Calculated properties

| Formula | Space group | Case | Theory | Result | measured |
|---|---|---|---|---|---|
| Heusler MgNi₂In | - | - | PBEsol | crystal density 7.511 g/cm3; average nearest-neighbour interatomic distance 2.641 Å; length of lattice vector a 6.099 Å; ⟨d⟩ from the In site to its 8 NNs 2.641 Å | a = 6.167 Å (Cu2MnAl type) |
| LiAlO₂ | I4₁/amd | - | r2SCAN | crystal density 3.544 g/cm3; average nearest-neighbour interatomic distance 1.893 Å; length of lattice vector a 3.862 Å; c-axis lattice parameter 8.283 Å; ⟨d⟩ from the Al site to its 6 NNs 1.920 Å | density 3.51 g/cm³ (δ), a = 3.887, c = 8.3 Å (δ) |
| Y₂AsPO₈ | I4̄m2 | - | PBEsol | crystal density 4.557 g/cm3; average nearest-neighbour interatomic distance 1.739 Å; length of lattice vector a 6.985 Å; c-axis lattice parameter 6.149 Å; average bond length from P to its 4 closest atoms 1.555 Å; average bond length from As to its 4 closest atoms 1.701 Å | - |
| alpha-Ga | - | +1% strain applied along the [100] axis | PBEsol | crystal density 6.037 g/cm3; average nearest-neighbour interatomic distance 2.483 Å; d_min(Ga–first shell) 2.483 Å; first-shell Ga bond distance (max.) 2.796 Å; avg. transverse strain ε_T -0.268 % | unstrained Ga (orthorhombic, Cmce): density 5.907 g/cm³ (293 K) |
| ScAu2 | I4/mmm | - | PBEsol | crystal density 13.63 g/cm3; average nearest-neighbour interatomic distance 2.850 Å; length of lattice vector a 3.508 Å; c-axis lattice parameter 8.691 Å; ⟨d⟩ from the Au site to its 10 NNs 2.880 Å | a = 3.508, c = 8.725 Å (MoSi2 type) |
| BP | Fm3̄m | - | r2SCAN | crystal density 3.450 g/cm3; average nearest-neighbour interatomic distance 2.158 Å; length of lattice vector a 4.317 Å; shortest interatomic distance involving B 2.158 Å | BP (cubic, F-43m): density 2.9 g/cm³ (298 K) |
| B2 ScCu | Pm3̄m | - | PBEsol | crystal density 5.443 g/cm3; average nearest-neighbour interatomic distance 2.781 Å; length of lattice vector a 3.211 Å; ⟨d⟩ from the Sc site to its 8 NNs 2.781 Å | a = 3.256 Å (diffraction) |
| rock-salt BaSe | Fm-3m | -0.75% biaxial strain in the (001) plane | PBEsol | crystal density 5.162 g/cm3; average nearest-neighbour interatomic distance 3.254 Å; d_min(Se–first shell) 3.254 Å; first-shell Se bond distance (max.) 3.286 Å; out-of-plane strain normal to (001) 0.211 % | unstrained BaSe (cubic, Fm-3m): density 5.02 g/cm³ (298 K) |